Simulation summary

At the GGA-PBEsol level, Pt$_{2}$BiSbAs$_{2}$ (space group #4) shows an atomic volume of 20.7 Å³ per atom. According to GGA-PBEsol, Rh$_{4}$Pt$_{5}$Zn (space group #123) has an atomic volume of 14.2 Å³ per atom. According to GGA-PBEsol, tetragonal TiRh has an atomic volume of 14.5 Å³ per atom. Experiment gives it a volume of 14.95 Å³/atom (diffraction). At the PET-OMat-S (machine-learned potential) level, RuCo2Ni (space group R3m) shows an atomic volume of 11.8 Å³ per atom. At the SevenNet-0 (machine-learned potential) level, Ta$_{3}$Mo$_{5}$ (space group #139) shows an atomic volume of 16.7 Å³ per atom. At the SevenNet-0 (machine-learned potential) level, CaY2O4 (space group Cmcm) shows an atomic volume of 14.5 Å³ per atom. At the HSE level, Zn$_{2}$In$_{2}$O$_{5}$ (space group #160) shows an atomic volume of 12.9 Å³ per atom. According to r2SCAN+SOC, Ir$_{2}$ZnGa (space group #65) has an atomic volume of 13.6 Å³ per atom.